{"formula": "SrCeO3", "sg": "P3m1", "case": "-2% biaxial strain in the (0001) plane", "xc": "PBEsol+U", "volume [Å³/atom]": 14.8}
{"formula": "RuCoNiAl6", "sg": "P-3m1, trigonal", "case": "-1% biaxial strain in the (0001) plane", "xc": "PBEsol", "strain normal to the (0001) plane [%]": 1.080}
{"formula": "Ti2GaAl", "sg": "Cmmm", "xc": "PBEsol", "bulk modulus [GPa]": 126}
{"formula": "O3-NaCoO2", "sg": "R-3m, rhombohedral", "xc": "MACE-MPA-0+D3(BJ) (machine-learned potential)", "lowest optical phonon at the zone centre (negative if imaginary) [cm⁻¹]": 175.3}
{"formula": "SnGeSi2O8", "sg": "Pm, monoclinic", "case": "+1.5% biaxial strain in the (001) plane", "xc": "rigid-ion Morse (force field)", "energy relative to the unstrained cell [meV/atom]": 5.729, "mean in-plane stress, positive in tension [GPa]": 6.326}
{"formula": "Mg2CdFeO4", "sg": "P4/mmm", "xc": "HSE06", "largest spin moment on one atom [μB]": 3.439}
{"formula": "Ti2Sn2S5Te3", "sg": "Pm, monoclinic", "case": "+2.4% biaxial strain in the (001) plane, other dimensions held", "xc": "PBE+D3(BJ)", "mean distance to the nearest neighbour [Å]": 2.576, "shortest distance from Ti to its first shell of neighbours [Å]": 2.375, "longest distance from Ti to its first shell of neighbours [Å]": 2.508}
{"formula": "ordered Ge0.5Si0.5O2", "sg": "Cmmm, orthorhombic", "case": "+1% biaxial strain in the (100) plane", "xc": "PBEsol", "remark": "without LO-TO splitting", "top optical phonon [cm-1]": 853}
{"formula": "La2CoHfO6", "sg": "P4/mmm, tetragonal", "xc": "PET-OMat-S (machine-learned potential)", "remark": "without LO-TO splitting", "top optical phonon [cm-1]": 677}
{"formula": "ZrCd", "sg": "P4/nmm, tetragonal", "xc": "PBE", "volume [Å³/atom]": 22.2}
{"formula": "Ruddlesden-Popper Sr2MnO4", "case": "+2% uniaxial strain along [110], other dimensions held", "xc": "r2SCAN", "hole mass (harmonic mean over directions) [m_e]": 2.414, "largest spin moment on one atom [μB]": 2.753, "energy relative to the unstrained cell [meV/atom]": 3.750, "uniaxial stress, positive in tension [GPa]": 5.026, "experiment": "unstrained Sr2MnO4 (K2NiF4 type, I4/mmm): ordered moment = 2.42 μB (for Mn, along c, neutron diffraction)"}
{"formula": "molybdomenite (PbSeO3)", "xc": "HSE06@PBE", "calculated band gap [eV]": 3.89, "experiment": "band gap = 3.17 eV"}
{"formula": "YGaSi", "sg": "P-62m, hexagonal", "xc": "SevenNet-l3i5 (machine-learned potential)", "energy of formation [eV/atom]": -0.50}
{"formula": "InTe", "sg": "I4/mcm", "xc": "SevenNet-l3i5 (machine-learned potential)", "remark": "without LO-TO splitting", "top optical phonon [cm-1]": 163}
{"formula": "AlBN2", "sg": "P3m1", "case": "at 4 GPa", "xc": "PBE0@PBE", "calculated band gap [eV]": 6.16}
{"formula": "Ge7Si5", "sg": "P3m1", "case": "+3% biaxial strain in the (10-10) plane, other dimensions held", "xc": "PBEsol", "energy relative to the unstrained cell [meV/atom]": 21.84, "mean in-plane stress, positive in tension [GPa]": 5.123}
{"formula": "La2NiO4", "sg": "Fmmm, orthorhombic", "xc": "MACE-MPA-0 (machine-learned potential)", "volume [Å³/atom]": 13.6, "experiment": "La2NiO4 (Cmce): volume = 13.46 Å³/atom (diffraction)"}
{"formula": "Cd2BiAsS6", "sg": "P-31m", "xc": "PET-OMat-S (machine-learned potential)", "bulk modulus [GPa]": 41}
{"formula": "Cd5PbTe6", "sg": "C2/m, monoclinic", "xc": "r2SCAN", "mean distance from the Pb site to its 2 nearest neighbours [Å]": 3.172}
{"formula": "cubic BaZrO3", "sg": "Pm-3m", "case": "at 8 GPa, started as Amm2", "xc": "PBE", "remark": "doubtful: it includes the strain energy of another functional's geometry", "enthalpy relative to the Pm-3m structure [meV/atom]": -0.01}
{"formula": "ZrVMnOs", "sg": "F-43m", "xc": "PBE", "lattice constant a [Å]": 6.199, "density [g/cm³]": 10.80, "mean distance to the nearest neighbour [Å]": 2.684}
{"formula": "WMoS4", "case": "sheet, on the lattice of WMoSe4", "xc": "PBE", "ionization energy [eV]": 5.58}
{"formula": "ThSb2", "sg": "P4/nmm, tetragonal", "xc": "r2SCAN", "density [g/cm³]": 8.822, "mean distance to the nearest neighbour [Å]": 3.187, "lattice constant a [Å]": 4.407, "lattice constant c [Å]": 9.217, "mean distance from the Sb site to its first shell of neighbours [Å]": 3.241, "experiment": "a = 4.35, c = 9.17 Å (Fe2As type)"}
{"formula": "InBP2", "sg": "R3m, rhombohedral", "case": "+1.5% biaxial strain in the (10-10) plane", "xc": "LDA", "density of states within about 0.2 eV of the Fermi level [states/eV per atom]": 0.086}